Computed values

* Cd3O2S (Cmc21): r²SCAN (remark: no self-trapped carrier was found) electron self-trapping energy 0.00 eV, self-trapping energy of an electron on a metal or metalloid 0.00 eV
* Sb2SiTiZr4(310) surface (I4/mcm): r²SCAN surface energy 1.64 J/m2
* Sr7MgW16O48 (C2/m): r2SCAN+U calculated band gap 1.75 eV
* Ag3PS4 (silver tetrathiophosphate) (Pmn2_1): HSE calculated least direct gap 2.35 eV; vs experiment: optical gap = 2.43 eV (at room temperature, by diffuse reflectance)
* SiS (Cmc21): HSE calculated least direct gap 0.97 eV
* YCrTeO6 (P-31c): HSE energy of formation -2.23 eV/atom
* PbLa3Te2 (Immm): r²SCAN net moment 0.00 μB/atom
* Fe3HgO32P8Zn8 (P-1): r2SCAN+U shear modulus 27 GPa, Young's modulus 74 GPa
* N16TiY7Zr8 (P-1), without spin polarization: r²SCAN density 6.54 g/cm³, cohesive energy 6.80 eV/atom, states at Fermi level 0.264 per eV per atom
* BiLa7O48Rb24Sb16 (P-3m1): r²SCAN energy of formation -2.07 eV/atom
* NiSO4 (nickel(II) sulfate) (Cmcm): r2SCAN+U volume 10.7 Å³/atom; vs experiment: volume = 10.68 Å³/atom (diffraction)
* ordered Hf0.25Zr0.75O2 (P-1): HSE calculated least direct gap 5.34 eV
* zinc-blende gallium(III) nitride: r²SCAN bulk modulus 197 GPa; vs experiment: GaN (hexagonal, P63mc): bulk modulus = 188 GPa
* MgAl2S4 (magnesium thioaluminate) (Pnma): the study of doping limits (r2SCAN, against HSE06's band edges) n-type doping limit below the conduction-band bottom 0.83 eV, p-type doping limit above the valence-band top 0.91 eV, higher doping limit 0.91 eV
* Cd7Hg8O16Pt (C2/m): r²SCAN shear modulus 19 GPa, Young's modulus 52 GPa
* Pd5STl (P4/mmm): r²SCAN density 11.30 g/cm³, energy above competing phases 22 meV/atom, cohesive energy 3.91 eV/atom, states at Fermi level 0.45 per eV per atom
* NiIr3B3 (R-3): r2SCAN+rVV10 volume 10.9 Å³/atom
* BiSbTeSe2 (R3m): r2SCAN+rVV10 shear modulus 21 GPa, Young's modulus 51 GPa
* PbSb2O6-type calcium metaantimonate (P-31m): HSE06 with spin-orbit coupling where it matters, at 300 K density-of-states mass of the electrons in HSE06 0.41 mₑ
* Nb3O(10-14) surface (R-3c): RPBE (remark: on (10−14), next to Nb) barrier to splitting gaseous CH4 in RPBE 0.458 eV, transition-state energy for splitting CH4 in RPBE 0.46 eV, energy of CH4's fragments side by side in RPBE -0.48 eV
* La2O9Ti3 (Pmmm): r²SCAN energy of formation -3.55 eV/atom
* HOZr4(101) surface (I4_1md): r²SCAN surface energy 1.70 J/m2
* Cu2CdSn3S8 (R-3m): r2SCAN+rVV10 density 4.71 g/cm³, energy above competing phases -9 meV/atom, cohesive energy 3.72 eV/atom
* Ge2LaPd2 (I4/mmm), neutral V_Pd: r²SCAN change of the net moment by a vacancy 0.00 μB
* Ga2LuPd(170) surface (Cmcm): r²SCAN surface energy 1.47 J/m2
* rhombohedral C60 polymer (carbon) (R-3m), O_C: r2SCAN+rVV10, against HSE06's band edges defect's acceptor level, above the valence-band top 1.00 eV, defect's deepest level, from the nearer band edge 0.32 eV
* orthorhombic yttrium chromite(121) surface: r²SCAN (remark: on (121), C next to Cr, H to Cr and O) barrier to splitting gaseous CH4 in the try's functional 0.54 eV, barrier to splitting adsorbed CH4 in the try's functional 0.74 eV, transition-state energy for splitting CH4 in the try's functional 0.54 eV
* AgCu2GeTe4(312) surface (I-42m): r2SCAN+rVV10 (remark: perhaps lowered by a distortion) surface energy 0.58 J/m2
* CuGa3La(112) surface (I4mm): r²SCAN surface energy 1.08 J/m2
* Al18Mn8MoNi9(10-1) surface (C2/m): r²SCAN surface energy 1.95 J/m2
* F48InMo8Y7 (R-3): r2SCAN+U shear modulus 15 GPa, Young's modulus 27 GPa
* AgInS4Sn (Imma): r²SCAN volume 22.6 Å³/atom